crystal	symmetry	method	result	measured
orthorhombic magnesium chromite	Cmcm	r²SCAN+rVV10	computed band gap 2.12 eV	MgCr2O4 (Fd-3m): band gap = 3.1 eV (nanostructure)
hexagonal ytterbium silver germanide (YbAgGe)	P-62m	BEEF-vdW	net magnetic moment μ 0.00 μ_B/atom	-
inverse Heusler Fe2CoSi	-	PET-OMat (a learned potential that was trained on PBE), at its own relaxed structure and not DFT's	mean atomic volume 11.0 A^3/atom	-
Cr2(SO4)3	R-3	r²SCAN	computed minimum direct energy gap 2.96 eV	-
trirutile-type nickel tantalate	-	GGA-PBE	lattice parameter a 4.783 Å; c-axis lattice parameter 9.107 Å	a = 4.7, c = 9.1 Å (trirutile)
chalcopyrite cadmium tin phosphide	-	r²SCAN	crystal cohesive energy 2.95 eV atom⁻¹	-
trigonal STGS	P321	r²SCAN	computed band gap 4.70 eV	-
orthorhombic barium bismuth indium selenide (Ba2BiInSe5)	Cmc21	revTPSS	ΔEf -1.31 eV atom⁻¹	-